Calculated properties

Q: What does PBEsol give for ScAg2O4 (space group I41/a) (-2% biaxial strain in the (001) plane)?
A: The theoretical bandgap is 0.00 eV.

Q: What does r2SCAN give for bismite (Bi2O3) (ε_biax = +4.5% in the (001) plane)?
A: The atomic volume is 17.8 A^3/atom.
As measured, unstrained Bi2O3 (P21/c) has a volume of 16.47 Å³/atom (diffraction).

Q: What does MACE-MPA-0 (machine-learned potential) give for CoAu2PdIn (space group P3m1) (remark: without LO-TO splitting)?
A: The maximum zone-center phonon frequency (no LO-TO splitting) is 206 cm⁻¹.

Task: estimate the GAM result for Hg2GeTe4 (space group #82) ((100) plane strained biaxially by -3%, remaining dimensions unchanged).
Answer: theoretical direct band gap 0.156 eV
As measured, unstrained Hg2GeTe4 (I-4) has a band gap of 0.4 eV (polycrystal, Goldsmid-Sharp estimate from the measured Seebeck maximum).